Computed values

DFT (r2SCAN) predicts that zinc-blende AlAs (space group F-43m, cubic) (biaxial ε<sub>∥</sub> = -1%, (001) plane) (remark: without LO-TO splitting) has a highest optical phonon frequency at Γ of 365 1/cm. Measurements on unstrained AlAs (zinc blende, F-43m) find a highest zone-centre phonon of 363 cm⁻¹ (Raman). r2SCAN+rVV10 gives SnGeO<sub>4</sub> (space group Cmmm, orthorhombic) (remark: without LO-TO splitting) a highest optical phonon frequency at Γ of 832 1/cm. rev-vdW-DF2 predicts that InGaSe2 (space group R3m) (+1.5% uniaxial strain along [1-100]) (remark: without LO-TO splitting) has a highest optical phonon frequency at Γ of 254 1/cm. Stillinger-Weber (force field) predicts that Zn<sub>3</sub>SeTe<sub>2</sub> (space group P6<sub>3</sub>mc, hexagonal) (remark: without LO-TO splitting) has a highest optical phonon frequency at Γ of 310 1/cm. PET-OMat-S (machine-learned potential) gives Cd5Zn3S7Se (space group P3m1) (remark: without LO-TO splitting) a highest optical phonon frequency at Γ of 310 1/cm. MACE-MPA-0 (machine-learned potential) predicts that Ga2Al3N4As (space group R3m) (remark: without LO-TO splitting) has a highest optical phonon frequency at Γ of 741 1/cm. PET-OMAD-S (machine-learned potential) gives Sn<sub>2</sub>GeSiN<sub>4</sub> (space group Pmc2<sub>1</sub>, orthorhombic) (remark: without LO-TO splitting) a highest optical phonon frequency at Γ of 894 1/cm. DFT-LDA predicts that berlinite-type GaPO<sub>4</sub> (remark: without LO-TO splitting) has a highest optical phonon frequency at Γ of 1166 1/cm.